Simulation summary

NbPt2Co (P4/mmm)
functional: SCAN+rVV10
energy of formation: -0.58 eV/atom

C16Co2F24Se8 (P-1)
functional: rVV10
energy of formation: -0.97 eV/atom

Ru2CaBSi2 (P4/mmm)
functional: PET-OMAD-S (machine-learned potential)
energy of formation: -0.59 eV/atom

Pd3Ru (Pm-3m)
functional: r2SCAN
energy of formation: 0.23 eV/atom

Al7Mo6 (R-3m)
functional: r2SCAN
energy of formation: -0.15 eV/atom

GaAlZr6N2 (Amm2)
functional: LDA
remark: doubtful: it includes the strain energy of another functional's geometry
energy of formation: -1.30 eV/atom

NaLiSnF6 (P312)
functional: RPA@r²SCAN
energy of formation: -2.89 eV/atom

CuH4WNTe4 (I-4)
functional: MACE-MPA-0+D3(BJ) (machine-learned potential)
energy of formation: -0.15 eV/atom

Al4CoGd2Ge2 (I4/mmm)
functional: PBEsol
energy of formation: -0.69 eV/atom

AlSb (Cmcm)
functional: r²SCAN-L
remark: doubtful: it relaxed to a cell whose proportions differ from the given one's by over 8%
energy of formation: -0.01 eV/atom
lab value: AlSb (F-43m): formation enthalpy = -50.4 kJ/mol, or -0.261 eV per atom

In3GaSe3S (Cm)
functional: r²SCAN+D3(BJ)
energy of formation: -0.68 eV/atom

ordered Ge0.375Si0.625 (Fmm2)
functional: r2SCAN
energy of formation: 0.01 eV/atom

Bi2Sr3 (R-3)
functional: PBEsol
energy of formation: -0.94 eV/atom

CuAuS (Cmcm)
functional: WC
remark: doubtful: it includes the strain energy of another functional's geometry
energy of formation: -0.06 eV/atom

MgTi6S2 (P-62m)
functional: LDA
remark: doubtful: it includes the strain energy of another functional's geometry
energy of formation: -0.58 eV/atom

SnSb4Se7 (P-3m1)
functional: MACE-MPA-0 (machine-learned potential)
remark: doubtful: it includes the strain energy of another functional's geometry
energy of formation: -0.29 eV/atom

MnAu4Te4 (I-42m)
functional: SevenNet-0 (machine-learned potential)
remark: doubtful: it relaxed to a cell whose proportions differ from the given one's by over 8%
energy of formation: -0.12 eV/atom

HgSbAs (P3m1)
functional: TM
remark: doubtful: it includes the strain energy of another functional's geometry
energy of formation: 0.07 eV/atom

MgGa2SiAs4 (Aem2)
functional: PET-OMAD-S (machine-learned potential)
energy of formation: -0.27 eV/atom

SrGeS3 (Pm-3m)
functional: PBEsol
energy of formation: -0.83 eV/atom

BiSnInAg3 (R3)
functional: LDA
remark: doubtful: it includes the strain energy of another functional's geometry
energy of formation: 0.09 eV/atom

stannite-type SnZnCu2Se4
functional: SG4
energy of formation: -0.34 eV/atom
lab value: SnZnCu2Se4 (I-4): formation enthalpy = -391.91 kJ/mol, or -0.50773 eV/atom (298 K, calorimetry from elements)

AlCoPt (Pnma)
functional: PBEsol
energy of formation: -0.55 eV/atom

Pb2Sr3O7 (I4/mmm)
functional: PBEsol
energy of formation: -1.91 eV/atom

Ti3Ir2Cu2Al (Pmm2)
functional: PBEsol
energy of formation: -0.39 eV/atom

FeLuKCl6 (P312)
functional: SevenNet-l3i5 (machine-learned potential)
energy of formation: -1.74 eV/atom

InK2 (P6/mmm)
functional: HSE06
energy of formation: 0.10 eV/atom

RbFeGaF6 (P312)
functional: r2SCAN
energy of formation: -2.79 eV/atom

YAsSb (P4/nmm)
functional: r2SCAN
energy of formation: -0.90 eV/atom

B2 CuTi (Pm-3m)
functional: PET-OMat-S (machine-learned potential)
energy of formation: -0.05 eV/atom
lab value: CuTi (P4/nmm): formation enthalpy = -0.1153 eV/atom (calorimetry)

PbRhIrSc3 (I4/mmm)
functional: GAM
energy of formation: -0.56 eV/atom

Al2Ru (P4/mmm)
functional: SevenNet-0 (machine-learned potential)
energy of formation: -0.57 eV/atom